DFT results

crystal, symmetry, system, theory, remark, total magnetic moment per atom [μ_B/atom], experiment
trigonal S₆Ti₂W, P3̄1m, -, LDA, -, 0.00, -
(112̄0) hexagonal Co₃Cu₂Ni surface, P6̄m2, t_film = 7.4 Å, r2SCAN, -, 1.02, -
inverse Heusler CoMn₂Sb, -, -, PBEsol+SOC, -, 1.00, "saturation moment per atom = 0.98 μB (polycrystal, 5 K, SQUID)"
Mn6Fe2Co3Ge, Amm2, -, optPBE-vdW, -, 1.86, -
(001) orthorhombic CoNi surface, Pnma, t_film = 9.9 Å, r2SCAN, -, 1.32, -
(110) tetragonal Co₄Ir₃Pt surface, P4mm, t_film = 9.3 Å, PBEsol, -, 0.80, -
hexagonal TbH3O3, P63/m, "(0001) surface, 8.8 Å film", PBEsol, -, 0.86, -
(0001) rhombohedral Fe₂MnNi₂ surface, R3̄m, t_film = 12.0 Å, r²SCAN+rVV10, -, 2.27, -
tetragonal MnSi₂, I4/mmm, -, PBEsol+SOC, -, 0.30, -
tetragonal CCo₆Zn₂, P4/mmm, -, r2SCAN, -, 0.89, -
cubic Co₄GeMn₈Si₃, P4̄3m, -, r2SCAN, doubtful, 0.75, -
Ca2FeO3Br, P4/nmm, "sheet, 1 layer", HSE06+D3(BJ), not the ground state, 0.71, -
(110) tetragonal FeGa₄Rh₅ surface, P4/mmm, t_film = 6.3 Å, HSEsol, -, 0.45, -
Br₃RbV, -, "film with its surfaces parallel to the (101̄0) planes, about 13 Å thick, with cesium in place of the outermost rubidium", LDA, -, 0.58, -
monoclinic Cl₆Na₂Pu, C2/m, -, PBEsol, -, 0.44, -
FeBiO4, Cmmm, -, PBEsol, -, 0.45, -
hexagonal AgCePb, P6₃mc, -, SCAN+rVV10, -, 0.36, -
monoclinic GaMnNi₃, C2/c, -, HSE06, -, 1.07, -
(100) tetragonal Br₂Cl₄Cs₂Ir surface, I4/mmm, t_film = 11.1 Å, r2SCAN, -, 0.11, -
(100) tetragonal GdRbTe₄ surface, P4/nbm, t_film = 13.5 Å, HSE06, -, 1.17, -
RuIrCo4, Amm2, "(010) surface, 5.2 Å film", HSE06, -, 1.70, -
(100) tetragonal C₂Eu surface, I4/mmm, t_film = 5.7 Å, r²SCAN+SOC, -, 2.27, -
ScMnSi, -, "(100) film, about 8 Å thick (on the ordered crystal's own axes), with Cr for the outermost Mn", HSE06, -, 1.04, -
B2 GdAl, Pm-3m, "(110) surface, 5.1 Å film", r2SCAN, -, 3.92, -
α-Cl₃Ti, -, "two-dimensional (2D) nanosheet, 1-layer", r²SCAN+rVV10, -, 0.25, -
Rh2CoAl, -, "(11-20) film, about 8 Å thick, with Pt for the outermost Al", PBEsol, -, 0.44, -
tetragonal Al₂FeMn, I4̄m2, -, HSE06, -, 1.41, "Al2FeMn (alloy, Pm-3m): saturation moment per atom = 0.44 μB (2 K, SQUID)"
(112̄0) trigonal CoCu₆Ni surface, P3m1, t_film = 6.2 Å, HSE06, -, 0.35, -
tetragonal CuMnRbS₂, I4̄m2, -, HSEsol, -, 1.00, -
(110) tetragonal CrO₄Pd surface, I4₁md, t_film = 6.7 Å, r²SCAN+rVV10, -, 0.11, -
Mn₃N₂, -, "film with its surfaces parallel to the (101) planes, about 11 Å thick, with cadmium in place of the outermost manganese", PBEsol, doubtful, 1.06, -
(110) tetragonal FeTa₂V surface, P4/mmm, t_film = 6.5 Å, PBEsol, -, 0.31, -